Calculations on Hg replacing Ag in AgNaC<sub>2</sub>N<sub>2</sub> (space group R-3m, No. 166) (on 1 of 4 sublattice sites) with DFT-r2SCAN (remark: doubtful: the moment doesn't fit the electron count, so bands are partly filled on this k-mesh) yield a computed largest eigenvalue gap in the neighborhood of the Fermi level of 2.143 eV and a computed energy separation between the highest filled and lowest empty states of 0.000 eV.
With HISS, we obtain for SnPbS<sub>2</sub> (space group C2/m, No. 12) a computed bandgap energy of 0.3 eV. Experimentally, SnPbS2 (Pnma) has an optical gap of 1.05 eV.
With DFT-r2SCAN, we obtain for AuPtLaSi<sub>2</sub> (space group P4/nmm, No. 129) a density of states within about 0.2 eV of the Fermi energy of 0.301 states/eV per atom.
With vdW-DF3-opt2, we obtain for the CuLaO<sub>3</sub>(110) surface (space group Pbcm, No. 57) (7.6-Å-thick slab) a conduction band minimum below the vacuum level of 3.8 eV.
With DFT-PBEsol, we obtain for cobaltite (CoAsS) a mean atomic volume of 14 Å³ per atom. Measurements on it find a volume of 14.49 Å³/atom (diffraction).
With DFT (LDA), we obtain for S replacing N in AlSc<sub>3</sub>N<sub>2</sub> (space group P6<sub>3</sub>/mmc, No. 194) (on 1 of 16 sublattice sites) a density of states within about 0.4 eV of the Fermi energy of 0.382 states/eV per atom.
With DFT-PBEsol, we obtain for a (110)-oriented slab of In<sub>4</sub>ZnCa (thickness ≈ 13 Å, indices referred to the ordered cell, Li substituted for the outermost Ca) a density of states within about 0.2 eV of the Fermi energy of 0.384 states/eV per atom.
With DFT-r2SCAN, we obtain for Ni<sub>4</sub>Cu<sub>2</sub>Pt (space group P-1, No. 2) a ρ of 11.44 g cm⁻³, a mean nearest-neighbor separation of 2.491 angstrom, a lattice parameter a of 4.380 angstrom, a lattice constant b of 4.386 angstrom, a cell length c of 4.417 angstrom and an average distance d<sub>avg</sub> from Ni to the 12 nearest atoms of 2.532 angstrom.
Calculations on the Pd<sub>2</sub>LaGeSb(110) surface (space group P4/nmm, No. 129) (8.9-Å-thick slab) with DFT-HSE06 yield a computed bandgap energy of 0.0 eV.
With DFT-PBEsol, we obtain for the (010) surface of SrPt2InSb (space group P21/m) (9.0 Å film) a density of states within about 0.2 eV of the Fermi energy of 0.519 states/eV per atom.
With DFT-PBEsol, we obtain for the AgNaN<sub>2</sub>O<sub>4</sub>(100) surface (space group Fdd2, No. 43) (3.8-Å-thick slab) a mean nearest-neighbor separation of 1.499 angstrom, a geometric slab thickness excluding atomic radii of 2.871 angstrom and a shortest interatomic distance of 1.243 angstrom.
Calculations on a neutral P-on-Sb antisite defect (site 2 of 5) in In<sub>6</sub>PSb<sub>5</sub> (space group Cm, No. 8) (36-atom supercell, referenced to the pure elements) with DFT-r2SCAN yield a defect formation energy of 0.0 eV.
With r2SCAN+rVV10+SOC, we obtain for ZnCuBa<sub>4</sub> (space group P4/mmm, No. 123) (remark: doubtful: it includes the strain energy of another functional's geometry) a ΔE<sub>f</sub> of 0.0 eV/atom.
Calculations on Co replacing Rh in RhNaSe<sub>2</sub> (space group R-3m, No. 166) (on 1 of 7 sublattice sites) with DFT (LDA) (remark: doubtful: it includes the strain energy of another functional's geometry) yield an energy of substitution of 0.4 eV.
With M05, we obtain for Pb substituting for In in Li2InAlSe4 (space group I-42m) (1 in 4) (remark: doubtful) a computed largest eigenvalue gap in the neighborhood of the Fermi level of 0.686 eV, a total magnetic moment per cell of 0.500 Bohr magnetons and a largest on-site spin moment of 0.075 Bohr magnetons.
Calculations on the CdSr<sub>2</sub>O<sub>3</sub>(001) surface (space group Immm, No. 71) (10.4-Å-thick slab) with DFT-HSE06 yield a mean nearest-neighbor separation of 2.376 angstrom, a geometric slab thickness excluding atomic radii of 8.530 angstrom and a shortest interatomic distance of 2.271 angstrom.
With DFT-r2SCAN, we obtain for the GaRhY(010) surface (space group Pnma, No. 62) (8.5-Å-thick slab) a mean nearest-neighbor separation of 2.621 angstrom, a geometric slab thickness excluding atomic radii of 6.522 angstrom and a shortest interatomic distance of 2.497 angstrom.
Calculations on a Be substitutional in cubic diamond (C) (on 1 of 54 sublattice sites) with mBJ (remark: doubtful) yield an optical reflectivity at a wavelength of 589 nm of 19.43 %, a real refractive index (589 nm) of 2.357, an extinction coefficient κ (λ = 589 nm) of 0.657, a real refractive index (193 nm) of 2.652 and an extinction coefficient κ (λ = 193 nm) of 0.139.
Calculations on Ag5Cu3 (space group P4/mmm) with DFT-r2SCAN yield a density of states within about 0.4 eV of the Fermi energy of 0.281 states/eV per atom.
Calculations on Si replacing In (8-fold site) in In<sub>3</sub>Zn<sub>8</sub>Ca<sub>3</sub> (space group C2/m, No. 12) (on 1 of 6 sublattice sites) with PET-MAD-S 1.6 (machine-learned potential) yield an energy of substitution of 0.6 eV.
Calculations on a neutral missing Ga atom in Ga<sub>4</sub>Rh<sub>2</sub>Mg (space group P4<sub>2</sub>/mnm, No. 136) (28-atom supercell) with DFT-r2SCAN yield a mean radial shift ⟨Δr⟩ of the defect's first neighbours (negative if inward) of 0.076 angstrom and a greatest distance moved by any host atom of 0.229 angstrom.
With rVV10, we obtain for TiHf<sub>3</sub>S<sub>5</sub>Se<sub>3</sub> (space group Cm, No. 8) an average layer spacing d<sub>avg</sub> of 5.968 angstrom.
Calculations on Bi replacing Ca in PdCaF<sub>4</sub> (space group I4/mcm, No. 140) (on 1 of 4 sublattice sites) with DFT-PBEsol (remark: doubtful) yield an energy of substitution of 5.5 eV.
With MACE-MPA-0 (machine-learned potential), we obtain for In<sub>2</sub>ScN<sub>3</sub> (space group P-3m1, No. 164) (remark: without LO-TO splitting) a top zone-centre optical mode of 535 cm⁻¹.
Calculations on AlZn<sub>7</sub>Sr<sub>2</sub> (space group P-4m2, No. 115) with DFT (LDA) yield a density of states within about 0.4 eV of the Fermi energy of 0.464 states/eV per atom.
Calculations on a neutral Cu vacancy (next to 1 Al, 4 Cu and 4 Ti) in TiCu2Al (space group P4mm) (48-atom cell, from the pure elements) with DFT-r2SCAN (remark: doubtful) yield a defect formation energy of 1.3 eV.
With DFT (LDA), we obtain for Ag replacing Mg in Mg<sub>2</sub>C<sub>3</sub> (space group C2/m, No. 12) (on 1 of 24 sublattice sites) (remark: doubtful) a total magnetic moment per cell of 0.003 Bohr magnetons and a largest on-site spin moment of 0.000 Bohr magnetons.
With DFT-PBEsol, we obtain for the PdCrAs(010) surface (space group Pnma, No. 62) (7.5-Å-thick slab) a specific surface energy of 1.4 J/m2.
With SevenNet-l3i5 (machine-learned potential), we obtain for Zn<sub>2</sub>IrSr (space group P6<sub>3</sub>/mmc, No. 194) an elastic constant C<sub>44</sub> of 10.35 GPa, a Poisson's ratio (Hill) of 0.394, a polycrystalline longitudinal elastic wave velocity v<sub>l</sub> of 3.393 km s⁻¹, a transverse wave speed c<sub>T</sub> in a polycrystalline solid of 1.418 km s⁻¹ and a Debye temperature (elastic) of 171.0 K.
Calculations on Au<sub>2</sub>ThK<sub>2</sub>Te<sub>4</sub> (space group C2/m, No. 12) with DFT-HSE06 yield a computed largest eigenvalue gap in the neighborhood of the Fermi level of 1.219 eV and a computed energy separation between the highest filled and lowest empty states of 1.219 eV.
Calculations on the (10-11) surface of Ta2Nb5Co6 (space group R-3m) (4.2 Å film) with DFT-r2SCAN yield a mean nearest-neighbor separation of 2.505 angstrom, a geometric slab thickness excluding atomic radii of 3.454 angstrom and a shortest interatomic distance of 2.416 angstrom.
With MACE-MPA-0+D3(BJ) (machine-learned potential), we obtain for the TiSiC<sub>2</sub>(11-20) surface (space group P3m1, No. 156) (9.7-Å-thick slab) a specific surface energy of 2.4 J/m2.